{"formula": "Al6O3(PO4)4", "sg": "C2", "xc": "PBE0", "calculated least direct gap [eV]": 7.66, "density [g/cm³]": 2.58, "energy above competing phases [meV/atom]": 43}
{"formula": "Sn₃W₂O₉", "sg": "P2₁3, cubic", "xc": "r²SCAN", "net moment [μB/atom]": 0.00}
{"formula": "ScNi", "sg": "Pm3̄m, cubic", "xc": "r²SCAN", "volume [Å³/atom]": 15.6, "experimental value": "volume = 15.94 Å³/atom (diffraction)"}
{"formula": "LiTiPtIn", "sg": "F4̄3m, cubic", "case": "temperature: 300", "xc": "r²SCAN", "lattice thermal conductivity along c at 300 K by the Boltzmann equation in r2SCAN [W/(m K)]": 7.58}
{"formula": "Rb₂W₃Mo₃Te₃Se₃", "sg": "P6̄, hexagonal", "xc": "r²SCAN", "density [g/cm³]": 7.14, "energy above competing phases [meV/atom]": 12, "cohesive energy [eV/atom]": 4.67}
{"formula": "SrBi₂O₆", "sg": "P3̄1m, trigonal", "xc": "BSE on r2SCAN", "linear dichroism of the O K edge [Mb]": 1.62, "depth of the O K edge's first peak under the conduction band by the Bethe-Salpeter equation [eV]": 0.6}
{"formula": "Cs₂AgNiO₄", "sg": "Amm2, orthorhombic", "case": "temperature: 300, mass of: Ag, mass: 197.0", "xc": "Boltzmann equation in the hybrid HSE06, with Ag's mass set to 197", "remark": "without scattering by spins", "lattice thermal conductivity along b at 300 K by the Boltzmann equation in HSE06, with one element's mass changed [W/(m K)]": 0.56, "lattice thermal conductivity along c at 300 K by the Boltzmann equation in HSE06, with one element's mass changed [W/(m K)]": 4.93}
{"formula": "iron(III) niobate (FeNbO₄)", "sg": "C2/m, monoclinic", "xc": "r2SCAN+U", "remark": "without scattering by spins", "lattice thermal conductivity along a at 300 K by the Boltzmann equation in r2SCAN+U [W/(m K)]": 7.87, "lattice thermal conductivity along b at 300 K by the Boltzmann equation in r2SCAN+U [W/(m K)]": 11.22, "lattice thermal conductivity along c at 300 K by the Boltzmann equation in r2SCAN+U [W/(m K)]": 7.10, "lattice thermal conductivity in its best direction at 300 K by the Boltzmann equation in r2SCAN+U [W/(m K)]": 11.22, "mean lattice thermal conductivity with one isotope of each element at 300 K by the Boltzmann equation in r2SCAN+U [W/(m K)]": 8.78}
{"formula": "TaCu3", "sg": "Pmmn", "xc": "a learned potential, on a structure that the potential relaxed and DFT didn't", "volume by a learned potential, on a structure that it relaxed and DFT didn't [Å³ per atom]": 13.10, "formation energy by a learned potential, on a structure that it relaxed and DFT didn't [eV per atom]": 0.143, "energy above rivals by a learned potential, on a structure that it relaxed and DFT didn't [meV per atom]": 143}
{"formula": "Fe₅NbO₁₀", "sg": "P1̄, triclinic", "xc": "r2SCAN+U", "shear modulus [GPa]": 82, "Young's modulus [GPa]": 215}
{"formula": "Ca2Th3BAs3", "sg": "P63/mcm", "xc": "r²SCAN", "bulk modulus [GPa]": 72}
{"formula": "GeSiBr", "sg": "P-3m1", "case": "temperature: 300, bands: hse06, carriers: electrons, doping: 19", "xc": "strained cells' levels (r2SCAN, without spin-orbit coupling)", "electrons' deformation potential [eV]": 4.6}